{"formula": "Cu₂RhZr₃", "sg": "Cmmm", "case": "(100)-oriented surface, slab thickness = 9.1 Å", "xc": "GGA-PBEsol", "vacuum work function [eV]": 3.8}
{"formula": "Co2GeSi", "sg": "P21", "case": "(100) surface, 13.5 Å film", "xc": "GGA-PBEsol", "vacuum work function [eV]": 4.6}
{"formula": "AgPbSn", "sg": "Fmmm", "case": "(110) surface, 4.9 Å film", "xc": "GGA-PBEsol", "vacuum work function [eV]": 4.1}
{"formula": "NbC", "sg": "F4̄3m", "case": "(110)-oriented surface, slab thickness = 10.3 Å", "xc": "revPBE", "vacuum work function [eV]": 3.7, "lab value": "NbC (Fm-3m): work function 4.02 eV (298 K)"}
{"formula": "pyrite PdSe₂", "case": "(010)-oriented surface, slab thickness = 12.5 Å", "xc": "GGA-PBE", "vacuum work function [eV]": 4.9, "lab value": "PdSe2 (puckered pentagonal layered, Pbca): work function 4.88 eV (film, 20 layers, Kelvin probe force microscopy)"}
{"formula": "SnAuCu", "case": "film, in (001) orientation,, about 13 Å thick, with lead in place of the outermost tin", "xc": "PW91", "remark": "doubtful", "vacuum work function [eV]": 4.0}
{"formula": "Ta2RuCo", "sg": "P4/mmm", "case": "(110) surface, 6.4 Å film", "xc": "r²SCAN", "remark": "not the ground state; doubtful", "vacuum work function [eV]": 4.5}
{"formula": "TiAgGe", "sg": "P6̄2m", "case": "(101̄0)-oriented surface, slab thickness = 5.8 Å", "xc": "GGA-PBE", "vacuum work function [eV]": 3.8}
{"formula": "Al₆Co", "sg": "I4/mmm", "case": "(100)-oriented surface, slab thickness = 5.6 Å", "xc": "optB88-vdW", "vacuum work function [eV]": 4.1}
{"formula": "ZrGeTe", "sg": "P4/nmm", "case": "(100)-oriented surface, slab thickness = 9.6 Å", "xc": "GGA-PBEsol", "vacuum work function [eV]": 4.3}
{"formula": "CdLi₃", "sg": "Fm3̄m", "case": "(110)-oriented surface, slab thickness = 9.3 Å", "xc": "GGA-PBEsol", "vacuum work function [eV]": 3.3}
{"formula": "NiCo₂Si₆", "sg": "I4/mmm", "case": "(100)-oriented surface, slab thickness = 3.8 Å", "xc": "r²SCAN", "vacuum work function [eV]": 4.8}
{"formula": "Co", "sg": "Fm3̄m", "case": "(111)-oriented surface, slab thickness = 10.0 Å", "xc": "RPBE", "vacuum work function [eV]": 3.7, "lab value": "Co (fcc, Fm-3m): work function 5 eV"}
{"formula": "TiSSe", "sg": "P3m1", "case": "nanosheet, 1 ML", "xc": "GGA-PBEsol", "remark": "doubtful", "vacuum work function [eV]": 5.5}
{"formula": "Al₆CoIr₅", "sg": "Cmmm", "case": "(010)-oriented surface, slab thickness = 6.4 Å", "xc": "DFT-LDA", "remark": "doubtful", "vacuum work function [eV]": 5.1}
{"formula": "NiVTe4", "sg": "P21/m", "case": "(010) surface, 5.4 Å film", "xc": "GGA-PBEsol", "vacuum work function [eV]": 4.6}
{"formula": "rutile WO₂", "sg": "P4₂/mnm", "case": "(100)-oriented surface, slab thickness = 10.0 Å", "xc": "WC", "vacuum work function [eV]": 5.9, "lab value": "WO2 (P21/c): work function 4.95 eV"}
{"formula": "Al₂Ni₂Co", "sg": "Imm2", "case": "(010)-oriented surface, slab thickness = 5.3 Å", "xc": "GGA-PBE", "vacuum work function [eV]": 4.5}
{"formula": "ZrS", "case": "film, in (101̄0) orientation,, film thickness ~12 Å", "xc": "r²SCAN", "vacuum work function [eV]": 3.7}
{"formula": "ordered Hf₀.₇₅Zr₀.₂₅SeTe", "case": "nanosheet", "xc": "GGA-PBEsol", "remark": "doubtful", "vacuum work function [eV]": 4.9}
{"formula": "CoRhAl", "sg": "P3m1", "case": "(11-20) surface, 6.7 Å film", "xc": "revPBE", "vacuum work function [eV]": 4.2}
{"formula": "WNb₂CN₂", "sg": "Amm2", "case": "(010)-oriented surface, slab thickness = 13.3 Å", "xc": "GGA-PBE", "vacuum work function [eV]": 3.8}
{"formula": "PbGeCTe", "sg": "P3m1", "case": "nanosheet, 2-layer slab", "xc": "GGA-PBE", "remark": "doubtful", "vacuum work function [eV]": 4.1}
{"formula": "TiSi", "case": "film, in (001) orientation,, film thickness ~10 Å", "xc": "GGA-PBEsol", "vacuum work function [eV]": 4.1}
{"formula": "Al₄Ni₃Pt", "sg": "P4/mmm", "case": "(110)-oriented surface, slab thickness = 10.2 Å", "xc": "DFT-LDA", "vacuum work function [eV]": 4.8}
{"formula": "Al₄Co", "sg": "R3̄m", "case": "(101̄1)-oriented surface, slab thickness = 4.9 Å", "xc": "PW91", "vacuum work function [eV]": 4.0}
{"formula": "face-centered cubic Ti", "case": "(110)-oriented surface, slab thickness = 14.3 Å", "xc": "GGA-PBE", "vacuum work function [eV]": 3.3, "lab value": "Ti (P63/mmc): work function 4.33 eV (approximate)"}
{"formula": "TiRu", "case": "film, in (110) orientation,, film thickness ~9 Å", "xc": "GGA-PBEsol", "vacuum work function [eV]": 4.7}
{"formula": "PtIr₃", "sg": "P6₃/mmc", "case": "(0001)-oriented surface, slab thickness = 6.7 Å", "xc": "rVV10", "vacuum work function [eV]": 5.8}
{"formula": "ordered W₀.₅Mo₀.₅", "sg": "Cmmm", "case": "(100)-oriented surface, slab thickness = 7.9 Å", "xc": "GGA-PBEsol", "vacuum work function [eV]": 4.2}
{"formula": "SnZrSe₄", "sg": "P2/m", "case": "nanosheet, 2-layer slab", "xc": "r²SCAN", "vacuum work function [eV]": 6.1}
{"formula": "BiPdHf", "sg": "I4mm", "case": "(110)-oriented surface, slab thickness = 11.9 Å", "xc": "GGA-PBE", "vacuum work function [eV]": 3.9}